DFT results

Task: estimate the r2SCAN, Reuss's bound at 300 K result for hexagonal Tm2NiAs2 [#194].
Answer: Reuss bulk modulus KR at 300 K (r2SCAN) 103.1 GPa

Q: What does DFT-r2SCAN give for NaCl-type tin monoarsenide?
A: The ω_log (r2SCAN) is 13.6 meV, the defect-free London length λL with the r2SCAN functional is 28 nm, the ξ0 (clean limit, r2SCAN) is 832 nm, the Fermi-surface variation of the superconducting energy gap Δ calculated with r2SCAN is 27 % and the twice the first moment of the Eliashberg function α²F(ω) in r2SCAN is 115 meV².

Task: estimate the DFT-HSE06 result for monoclinic BiSb(AsO4)2 [#6].
Answer: computed lowest direct bandgap 4.75 eV

Task: estimate the DFT-HSE06 result for monoclinic sodium hafnate [#12].
Answer: computed lowest direct bandgap 6.49 eV

Q: What does r2SCAN+rVV10, harmonic give for monoclinic Ba4Ti3SnO12 [#8]?
A: The r2SCAN-calculated lowest optical vibrational frequency at Γ (minus sign for imaginary modes) is 68 cm^-1, the max. phonon frequency at q = 0 (r2SCAN, without NAC) is 773 cm^-1, the lowest r2SCAN vibrational frequency among modes that double the unit cell (negative for an imaginary mode) is 41 cm^-1, the largest imaginary phonon frequency (r2SCAN, given as negative, 0 if none) is 0 cm^-1, the phonon cutoff frequency from r2SCAN is 773 cm^-1 and the r²SCAN mean phonon frequency is 312 cm^-1.

Task: estimate the RPBE result for orthorhombic YCoGa2 [#63] (compare: mixture).
Answer: volume calculated with the RPBE functional 17.98 Å3/atom and E_form (GGA-RPBE) -0.505 eV per atom

Task: estimate the DFT-r2SCAN result for tetragonal rubidium tetrachloroplatinate(II) [#123].
Answer: D_calc 3.70 g/cm^3, energy relative to the most stable decomposition products 0 meV atom⁻¹ and E_coh per atom 3.36 eV per atom

Task: estimate the r2SCAN+rVV10 result for tetragonal zirconium(I) iodide [#129].
Answer: lowest principal plasma energy 0.20 eV, solar absorptance of a flat surface 62 %, quasi-static Q_LSPR (−ε1/ε2) at 1550 nm 0.43, R(1550 nm) 55 % and difference in reflectivity between polarization directions at a wavelength of 1550 nm 53 points

Q: What does DFT-r2SCAN give for rhombohedral ordered Na0.75Li0.25F [#166]?
A: The D_calc is 2.85 g/cm^3, the energy relative to the most stable decomposition products is 30 meV atom⁻¹ and the E_coh per atom is 4.02 eV per atom.

Task: estimate the r2SCAN+rVV10 result for CsAg3Te2 [C2/m].
Answer: magnetization M 0.00 μ_B/atom

Task: estimate the DFT-r2SCAN result for trigonal Tl2SnP2S6 [#147].
Answer: ε_elec from r2SCAN 7.86

Q: What does r2SCAN+rVV10 give for tetragonal NaMnBi [#129]?
A: The maximum local magnetic moment is 4.25 Bohr magnetons, the magnetisation μ0M is 0.00 T and the energy by which FM order is favored over the best competing order is -292 meV per magnetic atom.
Experiment gives NaMnBi (P4/nmm) an ordered moment of 4.5 μB (powder, for Mn, 16 K, neutron diffraction).